Computed values

We ran PBEsol on As$_{\mathrm{S}}$ (site 2 of 6) in CdZn$_{5}$S$_{6}$ (cadmium zinc sulfide) in P3m1 (1/18 substitution) and found that its substitution energy is 2.40 eV.

We ran LDA on neutral V$_{\mathrm{Zn}}$ (site 2 of 4) in MgZn$_{7}$O$_{8}$ (magnesium zinc oxide) in Amm2 (32-atom cell, μ$_{i}$ = μ$_{i}$(pure element)) (remark: doubtful: it includes the strain energy of another functional's geometry) and found that its formation energy E$_{f}$ is 5.79 eV.

We ran r2SCAN on a 2D sheet of BAs in Fmm2 (layer count 2) (remark: doubtful: the cell's symmetry or starting geometry may have kept it from a lower structure) and found that its calculated min. direct gap is 0.825 eV. When bulk BAs (zinc blende, F-43m) is measured, the smallest direct gap is 4.12 eV (300 K, spectroscopic ellipsometry).

We ran PET-OMat-S (machine-learned potential) on an intermetallic NbCd$_{3}$(1 1 1) slab in Pm$\bar{3}$m (thickness t = 7.3 Å) and found that its surface energy σ is 1.25 J m⁻².

We ran HSE06 on a Pb$_{4}$CdSTe$_{4}$(11$\bar{2}$0) slab in R3m (thickness t = 4.4 Å) and found that its electron affinity (EA) is 3.42 eV.

When a sheet of BaSnF4 is calculated with PBE+D3, the electron affinity (EA) is 1.00 eV.

When zinc-blende CdTe in F-43m is calculated with PBE, the largest normal-mode wavenumber at the simulation cell's Brillouin-zone center is 135.8 cm-1.

We ran PBEsol on CsCl-type CaCd and found that its density of states N(E) averaged over approximately E$_{F}$ ± 0.2 eV is 0.640 states/eV per atom.

When neutral P$_{\mathrm{Sb}}$ in InGaPSb in R3m (28-atom cell, μ$_{i}$ = μ$_{i}$(pure element)) is calculated with revPBE (remark: doubtful: it includes the strain energy of another functional's geometry), the formation energy E$_{f}$ is -0.78 eV.

We ran PBE on Sn$_{2}$Si$_{5}$C in P$\bar{4}$2m and found that its E$_{form}$ is 0.39 eV atom⁻¹.

When neutral V$_{\mathrm{Te}}$ (site 2 of 4) in MgCd$_{3}$Te$_{4}$ (magnesium cadmium telluride) in P3m1 (32-atom cell, μ$_{i}$ = μ$_{i}$(pure element)) is calculated with PET-OMat-S (machine-learned potential), the formation energy E$_{f}$ is 2.37 eV.

When neutral Cu$_{\mathrm{i}}$ in CdSnF$_{6}$ (cadmium tin fluoride) in R$\bar{3}$ (32-atom cell, μ$_{i}$ = μ$_{i}$(pure element)) is calculated with PET-OMAD-S (machine-learned potential), the formation energy E$_{f}$ is 1.71 eV.